Computed values

At the DFT (PBE) level, B2 YAu [Pm-3m, #221] shows an E_form of -0.88 eV atom⁻¹.
According to vdW-DF2, Ni3Sn-type lanthanum trialuminide [P63/mmc, #194] has an E_form of -0.50 eV atom⁻¹. Measurements on it find a formation enthalpy of -176 kJ/mol (powder, direct calorimetry).
At the DFT (PBEsol) level, pyrite-type NiSe2 [Pa-3] shows an E_form of -0.30 eV atom⁻¹. In the lab, NiSe2 (Pa-3) shows a formation enthalpy of -115.5 kJ/mol (298.15 K, direct reaction calorimetry).
At the OFR2 level, ErPt2 [Fd-3m] shows an E_form of -1.15 eV atom⁻¹. Experimentally, ErPt2 (Fd-3m) has a formation enthalpy of -1.117 eV/atom (powder, direct synthesis calorimetry).
At the optB88-vdW level, CoP [Pnma] shows an E_form of -0.55 eV atom⁻¹. Experiment gives CoP (Pnma) a formation enthalpy of -146 kJ/mol (298 K).
At the DFT (PBEsol) level, Gd2O3 [Ia-3] shows an E_form of -3.54 eV atom⁻¹. In experiments on it, the formation enthalpy is -1817.1 kJ/mol (298 K).
According to revTPSS, orthorhombic SrPbO3 [Pnma] has an E_form of -1.77 eV atom⁻¹. Measurements on it find a formation enthalpy of -949.4 kJ/mol (powder, 298.15 K, isoperibol solution calorimetry in 6M HCl).
According to OFR2, D024 TiNi3 has an E_form of -0.50 eV atom⁻¹. In the lab, it shows a formation enthalpy of -140.16 kJ/mol (298 K).
According to DFT-LDA, Tl3CuNb2Se12 [P21/c, #14] has an E_form of -0.42 eV atom⁻¹.
According to RPBE, rocksalt barium oxide has an E_form of -2.36 eV atom⁻¹. When BaO (Fm-3m) is measured, the formation enthalpy is -553.5 kJ/mol.
At the hybrid DFT (HSE06) level, orthorhombic palladium disulfide shows an E_form of -0.40 eV atom⁻¹. In experiments on PdS2 (Pbca), the formation enthalpy is -18.7 kcal/mol (298 K).
According to r²SCAN0, hexagonal CrH [P63/mmc] has an E_form of -0.02 eV atom⁻¹. In experiments on CrH (P63/mmc), the formation enthalpy is -6 kJ/mol (298 to 423 K).
According to r²SCAN+D3, Bi3O4Cl [C2/c, #15] has an E_form of -1.39 eV atom⁻¹.
According to optB86b-vdW, trirutile-type nickel tantalate has an E_form of -2.52 eV atom⁻¹.
At the PBE+D3 level, Ce3Pd3Bi4 [I-43d] shows an E_form of -0.78 eV atom⁻¹.
At the vdW-DF3-opt2 level, Zn2MoO4(TeO3) [P21, #4] shows an E_form of -1.68 eV atom⁻¹.